First-principles data

Compound & Space group & Case & expt. & Theory & Remark & Result \\
\hline
pseudowollastonite (CaSiO$_{3}$) & C2/c & - & - & r2SCAN meta-GGA & - & electronic contribution to the dielectric constant 2.73 \\
KGa$_{3}$ & I$\bar{4}$m2 & - & - & r2SCAN+rVV10 with independent particles and HSE06's gap & - & difference in optical absorption threshold between polarizations 0.14 eV; ion-clamped dielectric constant within the independent-particle approximation (IPA) 24.33; theoretical maximum solar cell efficiency for a film 500 nm thick 15.7 %; α(589 nm) 46.23 per μm \\
Pt2Ge & I4/mmm & - & - & Eliashberg theory (on r2SCAN's linear response, with PBEsol's spin-orbit correction) & - & Sommerfeld coefficient γ (r2SCAN, SOC-corrected where applicable) 2.36 mJ/(mol K²); r2SCAN superconducting critical temperature from the anisotropic Eliashberg equations with any spin–orbit coupling (SOC) correction applied 0.2 K; r2SCAN electron-phonon coupling constant λ including any spin-orbit correction 0.29; T$_{c}$ (iso. Eliashberg, r2SCAN, incl. any SOC correction) 0.0 K; electron–phonon coupling constant times mean square phonon energy 49.9 meV²; logarithmic moment ω$_{log}$ of the Eliashberg spectral function at the r2SCAN level, after any spin-orbit correction 9.0 meV \\
HfWSi & P$\bar{6}$2m & - & - & r2SCAN meta-GGA & - & hyperbolic bandwidth 0.00 eV; CIELAB chroma 4; perceptual lightness L* 74.1; a* -4; b* -1; plasma energy (minimum over polarisation directions) 2.32 eV \\
Pd$_{5}$Te$_{2}$ & C2/m & (001)-oriented surface & - & r2SCAN meta-GGA & - & specific surface energy 0.75 J m⁻² \\
ZrNb$_{4}$ & C2/m & - & - & r2SCAN meta-GGA & - & bulk modulus B 148 GPa \\
SrZnOTe & P6$_{3}$mc & start: r²SCAN & - & GW (G0W0 from r2SCAN) & - & calculated band-gap energy 3.39 eV \\
Hg$_{2}$SnSiAs$_{4}$ & I$\bar{4}$ & (110)-oriented surface & - & r2SCAN meta-GGA & - & specific surface energy 0.50 J m⁻² \\
wolframite InTaO4 & P2/c & temperature: 300 & - & PET-OMAD, anharmonic (SCPH), static frequency at 300 K, on a structure that the potential relaxed and DFT didn't & - & static ω(Γ) of the lowest optical branch at T = 300 K (SCPH, MLIP) 105 cm-1 \\
Mg$_{2}$HgSeS$_{2}$ & Cmc2$_{1}$ & - & - & r2SCAN+rVV10 & - & aa component of the lattice thermal conductivity tensor at 300 K (BTE with r2SCAN force constants) 1.24 W/m-K; BTE-calculated b-direction phonon thermal conductivity κ$_{ph}$ at 300 K in r2SCAN 1.94 W/m-K; κ$_{ph}$ ∥ c (300 K, BTE, r2SCAN) 2.38 W/m-K; phonon mean free path at 50% cumulative lattice thermal conductivity at 300 K (BTE, r2SCAN) 10.8 nm; Tr(κ$_{L}$)/3 of the isotopically pure material at 300 K (BTE, r2SCAN functional) 1.89 W/m-K; τ$_{4ph}$⁻¹/τ$_{tot}$⁻¹ for heat-carrying modes (r2SCAN-BTE, T = 300 K) 26.2 % \\
BaCd$_{2}$O$_{3}$ & Imm2 & carriers: electrons & - & HSE06 hybrid DFT & or more & min[E$_{CB2}$(k) − E$_{CB1}$(k)] for k near the CBM (HSE06) 3 eV \\
ordered BeTe$_{0.75}$Se$_{0.25}$ & P$\bar{4}$3m & temperature: 300, mass of: Be, mass: 24.3 & - & Boltzmann equation in r2SCAN+rVV10, with Be's mass set to 24.3 & - & off-diagonal share of the phonon thermal conductivity at 300 K from r2SCAN Boltzmann transport with one atomic species assigned a different mass 0.00 %; relative weight of four-phonon processes in the scattering of heat-conducting phonons at 300 K after changing the mass of one atomic species (r2SCAN Boltzmann transport) 11.0 %; phonon mean free path at 50% cumulative lattice thermal conductivity at 300 K (BTE, r2SCAN, one element's mass changed) 191.1 nm; r2SCAN phonon thermal conductivity in the a direction at 300 K from Boltzmann transport theory with one element's mass artificially altered 42.82 W/m-K; κ$_{L}$ along b at 300 K (r2SCAN, phonon BTE, modified mass for one element) 42.82 W/m-K; c-axis lattice thermal conductivity at 300 K from the Boltzmann transport equation in r2SCAN with the atomic mass of one element altered 42.82 W/m-K \\
zircon-type ZrSiO$_{4}$ & - & (100)-oriented surface & - & r2SCAN+rVV10 & - & specific surface energy 1.29 J m⁻² \\
L10 PdCd & - & - & volume = 16.64 Å³/atom (diffraction) & r2SCAN+rVV10 & - & cell volume per atom 16.7 Å^3/atom \\
Sc$_{2}$Mg$_{2}$Ag & I4/mmm & - & - & revTPSS & - & formation energy from the elements -0.11 eV atom⁻¹ \\
PdS$_{2}$ & C2/c & - & - & r2SCAN meta-GGA & - & modulus of rigidity 37 GPa; Young's modulus (Y) 91 GPa \\
TiVPbC & P$\bar{3}$m1 & - & - & DFT (PBEsol) & - & logarithmically averaged phonon energy ħω_log 25.9 meV; defect-free London length λ$_{L}$ 54 nm; coherence length ξ of the defect-free superconductor 2419 nm; electron–phonon coupling constant times mean square phonon energy 464 meV² \\
LaBO3 & Pnma & temperature: 300 & - & Boltzmann equation in PET-MAD, on a structure that the potential relaxed and DFT didn't & - & wave-like tunneling fraction of κ$_{L}$ at 300 K from the Boltzmann transport equation with a machine learning potential 9.80 %; four-phonon scattering fraction for heat-carrying phonons at 300 K (BTE, MLIP) 6.4 %; cutoff MFP giving half of the total lattice thermal conductivity at 300 K by the BTE with a machine-learned force field 13.2 nm; lattice thermal conductivity κ$_{a}$ at 300 K (Boltzmann transport, ML potential) 3.05 W/m-K; BTE-calculated LTC along the b axis at 300 K using a machine-learning force field (MLFF) 3.31 W/m-K; κ$_{L}$ along c at 300 K (MLIP-BTE) 3.60 W/m-K \\
NiTeO$_{4}$ & P2/c & (11$\bar{1}$)-oriented surface & - & r2SCAN meta-GGA & - & ionisation energy 7.11 eV \\
Pd$_{13}$Te$_{2}$ & P$\bar{1}$ & ($\bar{2}$11)-oriented surface & - & r2SCAN meta-GGA & - & specific surface energy 1.18 J m⁻² \\
CdAlBiTe & Pca2$_{1}$ & - & - & HSE06 hybrid DFT & - & calculated band-gap energy 0.92 eV \\
KSc$_{5}$Se$_{8}$ & C2/m & - & - & r2SCAN+rVV10 & - & density 4.22 g/cc; decomposition energy ΔE$_{d}$ (compound minus competing phases) 5 meV per atom; atomization energy per atom 5.06 eV atom⁻¹ \\
hexagonal TaSi$_{2}$ & - & (20$\bar{2}$1)-oriented surface & - & r2SCAN+rVV10 & - & specific surface energy 2.60 J m⁻² \\
Rh7Ge & Cmmm & - & - & r2SCAN meta-GGA & - & density 11.95 g/cc; decomposition energy ΔE$_{d}$ (compound minus competing phases) 71 meV per atom; atomization energy per atom 5.35 eV atom⁻¹; electronic DOS g(E$_{F}$) 1.18 per eV per atom \\